RbRhTe2 in R-3m, on the lattice of KRhTe2 | PBEsol0 | theoretical energy band gap 1.72 eV
magnesium orthovanadate in Cmce, uniaxial strain ∥ [001]: +3.6% | r2SCAN+D3(BJ) | mean high-frequency relative permittivity 3.548 | mean long-wavelength refractive index 1.884
Ba2PtSe in R-3m | PBEsol (remark: doubtful) | electron band mass 0.30 m0
YCoZnAl2 in I4mm | MACE-MPA-0 (machine-learned potential) (remark: doubtful: it relaxed to a cell whose proportions differ from the given one's by over 8%; without LO-TO splitting) | maximum zone-center phonon frequency (no LO-TO splitting) 298 1/cm
Zn3Te2Cl2 in I2_13 | PBEsol+D3 | isotropic Poisson ratio (VRH) 0.339
Zr2Sn2PtS10 in P-3m1 | HSE06 | theoretical energy band gap 1.35 eV
aluminum phosphate in P2_1 | PET-OMat-S (machine-learned potential) | volume 16.2 Å^3/atom [experiment: AlPO4 (P3221): volume 12.88 Å³/atom (298 K, diffraction)]
CdSnSeO6 in P312 | HLE16 (remark: doubtful) | hole effective mass (harmonic mean over directions) 5.962 m0